Calculated properties

Crystal, Symmetry, Case, Method, Remark, Static dielectric constant, expt.
B6Sb5P, #157, [11-20]–[0001] shear strain: +1.5%, r2SCAN, doubtful, 11, -
ordered Hf0.5Zr0.5GeO4, #8, -, r2SCAN, -, 12, -
Zn2Si2PAs3, C2, +2% biaxial strain in the (001) plane, PBEsol, doubtful, 14, -
ordered LaHf0.5Zr0.5NO2, #5, -, r2SCAN, -, 45, -
CsPtO6I, P312, -, r²SCAN+D3(BJ)-ATM, -, 7, -
RbCs2TeH, #123, -, PBEsol, -, 15, -
BiSbO4, #88, -, PBEsol, doubtful: two programs disagree under PBEsol, 35, "BiSbO4 (C2/c): static permittivity 20.1 (powder, dielectric measurement at 1 MHz)"
Cs2AuH, #166, -, PBEsol, -, 9, -
KSrRhH6, #216, "biaxially strained by +3% in the (110) plane, cell otherwise fixed", r2SCAN, -, 9, -
ordered MgS0.6Se0.4, #8, +2.4% isotropic strain within the (001) plane, r2SCAN, -, 7, -
Al4CSO3, Cmc21, -, PBEsol, -, 9, -
SiS2, #154, under 4.5 GPa pressure, LDA, -, 10, -
AlBN2, #160, under 6 GPa pressure, PBEsol, -, 10, -
LiLa2TaS4O2, #1, -, PBEsol, -, 24, -
LuAlO3, Imma, -, r²SCAN+D3(BJ)-ATM, -, 27, "LuAlO3 (hexagonal): static permittivity 10 (film, accumulation capacitance)"
MgAl2SiO6, #148, -, r²SCAN+D3(BJ), -, 9, -
ordered CdBeS1.5Se0.5, #38, under 7.5 GPa pressure, r2SCAN, -, 9, -
Rb2MgZn2Se4, C2/m, -, PBEsol, -, 15, -
Bi3SbGe2O10, #1, -, r2SCAN, -, 29, -
RbAg3Te2, #164, -0.8% isotropic strain within the (0001) plane, r2SCAN, -, 7, -
ordered Mg0.5Cd0.25Zn0.25Se0.75S0.25, #8, -, PBEsol, -, 9, -
Ba2SrCl6, #189, -, r²SCAN+D3(BJ), -, 9, -
YAgO2, #12, -, r²SCAN+D3(BJ)-ATM, -, 10, -
SrPbSn2O6, #146, -1.6% uniaxial strain parallel to [0001], r2SCAN, -, 14, -